Simulation summary

Task: estimate the WC result for Mo3Au (Fm-3m).
Answer: electronic density of states near the Fermi level (within about 0.4 eV) 1.155 states/eV per atom

Q: What does DFT-PBEsol give for half-Heusler MgNiSb (F-43m)?
A: The electronic density of states near the Fermi level (within about 0.4 eV) is 0.504 states/eV per atom, the modulus of rigidity (Hill average) is 45.53 GPa, the Young's modulus (Voigt–Reuss–Hill average) is 117.5 GPa, the elastic stiffness constant C11 is 155.8 GPa, the elastic stiffness constant C12 is 61.85 GPa and the elastic stiffness constant C44 is 44.58 GPa.

Task: estimate the SCAN result for ZrScRu2 (P4/mmm).
Answer: electronic density of states near the Fermi level (within about 0.4 eV) 0.441 states/eV per atom

Q: What does rev-vdW-DF2 give for RhPt (P4/mmm)?
A: The electronic density of states near the Fermi level (within about 0.4 eV) is 1.626 states/eV per atom and the mixing energy relative to Pt and Rh in the Fm-3m structure is -23.05 meV/atom.

Q: What does DFT-PBEsol give for face-centered cubic Ag (remark: doubtful: the k-mesh, or the interpolation on it, may be too coarse)?
A: The electronic density of states near the Fermi level (within about 0.4 eV) is 0.301 states/eV per atom.

Q: What does WC give for Hf2VB6 (R-3m)?
A: The electronic density of states near the Fermi level (within about 0.4 eV) is 0.254 states/eV per atom.

Q: What does DFT (LDA) give for B1 ZrN?
A: The electronic density of states near the Fermi level (within about 0.4 eV) is 0.320 states/eV per atom.

Q: What does DFT-PBE give for CuPt (P4/mmm) (remark: doubtful)?
A: The electronic density of states near the Fermi level (within about 0.4 eV) is 0.863 states/eV per atom.

Q: What does WC give for body-centered cubic Mo?
A: The electronic density of states near the Fermi level (within about 0.4 eV) is 0.646 states/eV per atom.

Q: What does DFT-PBEsol give for Sc2SeS (P4/mmm)?
A: The electronic density of states near the Fermi level (within about 0.4 eV) is 0.533 states/eV per atom, the maximum zone-centre phonon frequency ω_max of the modelled cell is 288.6 cm-1 and the mixing enthalpy with respect to Fm-3m ScS and Fm-3m ScSe is 28.75 meV/atom.

Task: estimate the LAK result for Ag3Pb (Pm-3m) (remark: doubtful).
Answer: electronic density of states near the Fermi level (within about 0.4 eV) 0.330 states/eV per atom

Task: estimate the DFT (LDA) result for Y2BiAs (P4/mmm).
Answer: electronic density of states near the Fermi level (within about 0.4 eV) 0.123 states/eV per atom

Task: estimate the DFT-PBE result for rock-salt TiN (Fm-3m).
Answer: electronic density of states near the Fermi level (within about 0.4 eV) 0.427 states/eV per atom, direction-averaged Drude plasma frequency 7.657 eV and direction-averaged resistivity scaling figure of merit (ρ0λ) 6.055 10⁻¹⁶ Ω m²
In the lab, it shows a plasma energy of 7 eV.

Q: What does TPSS give for B2 TiOs (Pm-3m)?
A: The electronic density of states near the Fermi level (within about 0.4 eV) is 0.213 states/eV per atom.

Q: What does DFT-PBE give for AlB2-type TiB2 (P6/mmm)?
A: The electronic density of states near the Fermi level (within about 0.4 eV) is 0.136 states/eV per atom.

Q: What does DFT-PBE give for NbW3 (Fm-3m)?
A: The electronic density of states near the Fermi level (within about 0.4 eV) is 0.409 states/eV per atom.

Task: estimate the DFT-r2SCAN result for Ba7Sr (Fm-3m).
Answer: electronic density of states near the Fermi level (within about 0.4 eV) 1.624 states/eV per atom and mixing energy relative to Sr and Ba in the Fm-3m structure 2.549 meV/atom

Task: estimate the RPBE result for B1 NbC.
Answer: electronic density of states near the Fermi level (within about 0.4 eV) 0.376 states/eV per atom, direction-averaged Drude plasma frequency 7.364 eV and direction-averaged resistivity scaling figure of merit (ρ0λ) 7.259 10⁻¹⁶ Ω m²

Q: What does DFT-PBEsol give for IrRh3 (Pm-3m)?
A: The electronic density of states near the Fermi level (within about 0.4 eV) is 1.247 states/eV per atom, the modulus of rigidity (Hill average) is 192.4 GPa, the Young's modulus (Voigt–Reuss–Hill average) is 481.2 GPa, the maximum zone-centre phonon frequency ω_max of the modelled cell is 233.5 cm-1, the mixing energy relative to Ir and Rh in the Fm-3m structure is -13.40 meV/atom and the νH is 0.251.

Task: estimate the DFT-PBE result for Sn3WO8 (Immm).
Answer: electronic density of states near the Fermi level (within about 0.4 eV) 0.221 states/eV per atom

Task: estimate the DFT-r2SCAN result for MoWC2 (Pmm2) (superlattice, 1/1 stacking).
Answer: electronic density of states near the Fermi level (within about 0.4 eV) 0.174 states/eV per atom, direction-averaged Drude plasma frequency 3.632 eV and direction-averaged resistivity scaling figure of merit (ρ0λ) 21.24 10⁻¹⁶ Ω m²

Q: What does WC give for face-centered cubic Pb (remark: doubtful)?
A: The electronic density of states near the Fermi level (within about 0.4 eV) is 0.479 states/eV per atom.

Task: estimate the DFT-PBEsol result for Mg3PbSe4 (Pm-3m).
Answer: electronic density of states near the Fermi level (within about 0.4 eV) 0.049 states/eV per atom, modulus of rigidity (Hill average) 36.36 GPa, Young's modulus (Voigt–Reuss–Hill average) 90.76 GPa, mixing enthalpy with respect to Fm-3m PbSe and Fm-3m MgSe 106.1 meV/atom, νH 0.248 and polycrystalline P-wave velocity 4.476 km/s

Task: estimate the DFT-r2SCAN result for Al (Fm-3m).
Answer: electronic density of states near the Fermi level (within about 0.4 eV) 0.361 states/eV per atom, direction-averaged Drude plasma frequency 12.34 eV and direction-averaged resistivity scaling figure of merit (ρ0λ) 5.358 10⁻¹⁶ Ω m²
In experiments on it, the plasma energy is 15 eV and the product of resistivity and mean free path is 7.6 10⁻¹⁶ Ω m² (single crystal, by Fuchs' model, residual resistivity against thickness).